compound  symmetry  system  theory  remark  result  experiment
monoclinic TlNbOBr4  C2, no. 5  pressure: 1 GPa  r2SCAN meta-GGA  -  theoretical minimum direct band gap 1.497 eV  -
cubic CuAu3In8 intermetallic  Pm-3m, no. 221  -  rMS-RPBEl  doubtful  mixing enthalpy with respect to Fm-3m AuIn2 and Fm-3m CuIn2 -2.804 meV per atom  -
orthorhombic Sr2Zn4GaSnGe2  Amm2, no. 38  -  r2SCAN meta-GGA  -  ρ 6.044 g/cc; avg. NN distance rNN 2.717 Å; a 6.249 Å; b lattice parameter 6.234 Å; lattice constant c 10.87 Å; average Sn-site bond length (5 nearest neighbors) 2.722 Å  -
monoclinic CoAl7 intermetallic  P2/m, no. 10  -  HSE06 hybrid DFT  -  theoretical bandgap energy 0.00 eV  -
cubic Ba3PCl3  Pm-3m, no. 221  -  DFT (PBEsol)  -  mean atomic volume 35.8 Å3/atom  -
SrMg  Pm-3m  -  r2SCAN meta-GGA  -  mean atomic volume 37.0 Å3/atom  -
cubic FeGa intermetallic  Pm-3m, no. 221  -  HSE06 hybrid DFT  -  density of states within about 0.2 eV of the Fermi energy 0.652 states/eV per atom; spin polarisation near the Fermi level -63.08 %  -
monoclinic Cs4Ca2Te3S  Cm, no. 8  -  HSE06 hybrid DFT  -  theoretical bandgap energy 3.00 eV  -
orthorhombic barium bismuth selenide (BaBiSe3)  Imma, no. 74  -  HSE06 hybrid DFT  -  mean atomic volume 31.9 Å3/atom  BaBiSe3 (P212121): volume 30.14 Å³/atom (diffraction)
monoclinic TiZrS3Se  Cm, no. 8  -  r2SCAN meta-GGA  doubtful: it includes the strain energy of another functional's geometry  heat of formation -1.60 eV/atom  -
tetragonal molybdenum titanium carbide (MoTi3C4)  I4/mmm, no. 139  -  PET-MAD-S 1.6 (machine-learned potential)  -  heat of formation -0.84 eV/atom  -
rhombohedral ordered PbS0.6Se0.4  R-3m, no. 166  -  optB88-vdW  -  K0 49 GPa  -